Calculated properties

Compound	Space group	Case	lab value	Method	Remark	Result
ordered Sn0.25Si0.75	P3m1	at 3 GPa	-	GGA-PBE	without LO-TO splitting	highest-frequency Γ mode without LO–TO splitting 470 cm⁻¹
In4NPSb2	R3m	at 1 GPa	-	optB88-vdW	-	theoretical band gap 0.0 eV
Hg4Zn4S5Se3	Cm	-	-	WC	-	harmonic average of the effective mass of holes over crystal directions 0.222 m0
Ca2Au2Pb	P4/mbm	+2% uniaxial strain along [110]	-	GGA-PBEsol	-	D(E) averaged from about 0.2 eV below to about 0.2 eV above E_F 0.421 states/eV per atom
β-Ga2Se3	Cc	-	band gap = 2.28 eV (optical absorption edge)	HSE06@PBE	-	theoretical direct gap E_g,dir 1.813 eV
ordered Ge0.5Si2.5N4	I-4	-1% biaxial strain in the (110) plane	-	SevenNet-l3i5+D3(BJ) (machine-learned potential)	-	volume per atom 10 Å³/atom
ordered Ta0.5Nb0.5C	R-3m	+1.5% biaxial strain in the (0001) plane	-	GGA-PBE	-	D(E) averaged from about 0.2 eV below to about 0.2 eV above E_F 0.331 states/eV per atom; average Fermi velocity 7.441 10⁵ m/s
α-PtO2	P-3m1	+3.6% biaxial strain in the (0001) plane, other dimensions held	-	PBE+D3(BJ)	-	⟨d_NN⟩ 2.075 Å; shortest center-to-vertex distance in the O coordination polyhedron 2.075 Å; maximum first-shell bond length around oxygen 2.075 Å